Simulation summary

| crystal | symmetry | system | method | remark | EA [eV] | observed |
|---|---|---|---|---|---|---|
| YN | - | film with its surfaces parallel to the (001) planes, thickness ≈ 12 Å, Lu substituted for the outermost Y | DFT (PBE) | - | 3.51 | - |
| 2H-CdI2 | P-3m1 | sheet, 1 layer | DFT-LDA | - | 3.88 | - |
| Cs₂PtCl₃I₃ | R3m, No. 160 | (112̄0)-oriented surface, t_film = 12.1 Å | DFT (PBEsol) | - | 4.63 | - |
| theta-Al₂O₃ | - | (100)-oriented surface, t_film = 5.8 Å | optB88-vdW | doubtful | 5.99 | Al2O3 (phase not stated): electron affinity 1.35 eV |
| ZnSiN₂ | P3m1, No. 156 | (112̄0)-oriented surface, t_film = 9.1 Å | DFT (PBE) | - | 3.99 | - |
| SiSn | Pmm2 | (100) surface, 10.7 Å film, hydrogen-capped | HSE06 hybrid DFT | - | 3.39 | - |
| WMo₂S₃Se₃ | Cm, No. 8 | 2D slab, 2-layer | r2SCAN+D3(BJ) | doubtful | 3.91 | - |
| cubic BSb | - | (110)-oriented surface, t_film = 9.3 Å | HSEsol | - | 4.32 | - |
| wurtzite InSb | P6₃mc, No. 186 | (112̄0)-oriented surface, t_film = 4.7 Å | PBE+D3 | - | 3.57 | InSb (zincblende, F-43m): electron affinity 4.6 eV (300 K) |
| ZnO | - | (101̄0)-oriented surface, t_film = 5.7 Å | r2SCANh+D4 | - | 4.03 | electron affinity 4.6 eV ((10-10) face) |
| CdMgTe₂ | P3m1, No. 156 | (112̄0)-oriented surface, t_film = 9.1 Å | DFT-LDA | - | 3.65 | - |
| low quartz (SiO₂) | - | (0001)-oriented surface, t_film = 7.3 Å | DFT (PBEsol) | - | 4.91 | SiO2 (amorphous): electron affinity 0.9 eV (298 K) |